| formula | symmetry | system | functional | calculated smallest direct gap [eV] | experimental value |
|---|---|---|---|---|---|
| InAlO3 | R32 | - | LDA | 2.824 | - |
| NaCl-type FK | - | - | PBEsol | 6.171 | band gap 10.5 eV |
| tetragonal Ge$_2$HfO$_6$Zr | P4/mmm | at 10 GPa | LDA | 1.533 | - |
| tetragonal barium titanium tin oxide (Ba$_2$TiSnO$_6$) | P4/mmm | - | PBE | 2.631 | - |
| cubic antiperovskite AsBa$_3$N | - | -0.5% strain applied along the [111] axis | PBE0 | 0.849 | - |
| rhombohedral Ge$_3$O$_8$Si | R$\bar{3}$ | (0001) plane strained biaxially by +1.2% | PBEsol | 1.494 | - |
| CdZn4Se5 | I-4m2 | - | HSE06 | 2.029 | Cd0.2Zn0.8Se (alloy, zincblende, F-43m): band gap 2.37 eV (film, 300 K, spectroscopic ellipsometry) |
| monoclinic lithium copper aluminum oxide (LiCu$_3$Al$_4$O$_8$) | C2 | - | PBEsol+D3 | 1.431 | - |
| chalcopyrite CuAlSe2 | I-42d | - | PBEsol | 0.922 | band gap 2.71 eV (chalcopyrite) |
| hexagonal B$_2$NP | P$\bar{6}$m2 | at 1 GPa | HSE06@PBE | 0.747 | - |
| trigonal S$_3$Se$_5$W$_4$ | P3m1 | P3m1 site ordering, fraction of unlike pairs = 10% | PBE+D3(BJ) | 1.069 | - |
| cubic perovskite O$_3$PbTi | - | starting symmetry: Pmmm | B3LYP | 3.083 | - |